Computed values

- BT2 (BaTi2O5) [C2/m]: SevenNet-0 (machine-learned potential) volume 13 Å3/atom; vs experiment: volume = 12.68 Å³/atom (diffraction)
- SnPbGe2 [P-4m2]: DFT (PBEsol) volume 30 Å3/atom
- PbGeSi4N8 [I-4]: DFT (PBE) volume 11 Å3/atom
- alpha-disodium disulfide, under biaxial strain of +2.4% in the (0001) plane: DFT (PBE) volume 24 Å3/atom; vs experiment: unstrained NaS (R-3m): volume = 26.23 Å³/atom (diffraction)
- barium metal (Ba) [P6/mmm]: PBEsol+D3(BJ) volume 51 Å3/atom; vs experiment: Ba (Im-3m): volume = 63.44 Å³/atom (300 K, diffraction)
- AlB3As4 [Imm2]: DFT-LDA volume 15 Å3/atom
- cerium(IV) oxide (CeO2) [P42/mnm]: PET-OMat-S (machine-learned potential) volume 16 Å3/atom; vs experiment: CeO2 (Fm-3m): volume = 13.18 Å³/atom (298 K, diffraction)
- h-scandium mononitride: DFT (PBE) volume 14 Å3/atom; vs experiment: ScN (Fm-3m): volume = 11.39 Å³/atom (diffraction)
- GaB5As6 [Pmm2], -1% [001] uniaxial strain: DFT (PBEsol) volume 15 Å3/atom
- Cu2MnHfF8 [I-4]: PBE+U volume 12 Å3/atom
- D022 VNi3 [I4/mmm]: MACE-MPA-0 (machine-learned potential) volume 11 Å3/atom; vs experiment: volume = 11.14 Å³/atom (diffraction)
- SiGe [Cm], under biaxial strain of -0.8% in the (001) plane: DFT (PBE) volume 22 Å3/atom
- TiTa4NbC6 [P3m1], +2.4% uniaxial strain along [0001]: DFT (PBEsol) volume 11 Å3/atom
- InGaAl2N4 [I-42m]: MACE-MPA-0 (machine-learned potential) volume 12 Å3/atom
- Mg4CuO5 [I4/mmm], +2% biaxial strain in the (001) plane: PET-OMat-S (machine-learned potential) volume 10 Å3/atom
- In3GaPSb2As [Pmm2]: DFT (PBEsol) volume 29 Å3/atom
- Ba4Ti3O10 [Cmce], at 9 GPa: PET-OMat-S (machine-learned potential) volume 13 Å3/atom
- tricobalt tetraoxide (Co3O4) [Fd-3m]: r2SCAN meta-GGA (remark: doubtful) volume 10 Å3/atom; vs experiment: volume = 9.37 Å³/atom (diffraction)
- Sc2AlGaO6 [Cm]: PET-OMat-S (machine-learned potential) volume 11 Å3/atom
- γ-lithium metaaluminate, under biaxial strain of +0.8% in the (001) plane: DFT (PBE) volume 11 Å3/atom; vs experiment: unstrained LiAlO2 (P41212): volume = 10.43 Å³/atom (345 K, diffraction)
- Si7C [P-43m]: GFN1-xTB (tight binding) volume 19 Å3/atom
- Ba2Eu3Si7 [P-62m]: PBE+U volume 26 Å3/atom
- double perovskite Ba2AgO6I, 3 GPa: MACE-MPA-0 (machine-learned potential) volume 15 Å3/atom
- Cd2ZnS2Se [I-4m2], under biaxial strain of -1% in the (001) plane: DFT (PBEsol) volume 24 Å3/atom
- Ti2CoCu [P4/mmm], +2% [100] uniaxial strain: DFT (PBEsol) volume 13 Å3/atom
- antifluorite dimagnesium stannide: r2SCAN meta-GGA volume 26 Å3/atom; vs experiment: volume = 25.80 Å³/atom (diffraction)
- Au3InGa2C3 [P-62m]: DFT (PBEsol) volume 16 Å3/atom
- Ta2NbN3 [P-6m2]: DFT (PBE) volume 11 Å3/atom
- PbCdH4 [P4/mmm]: DFT (PBE) volume 13 Å3/atom
- pre-perovskite lead titanium oxide, under biaxial strain of +3.6% in the (001) plane: r2SCAN meta-GGA volume 16 Å3/atom; vs experiment: unstrained PbTiO3 (I4/m): volume = 14.65 Å³/atom (293 K, diffraction)
- Mg2SbSe2 [P63/mmc]: DFT-LDA volume 24 Å3/atom
- PtCuAl4 [I422]: EAM (force field) volume 16 Å3/atom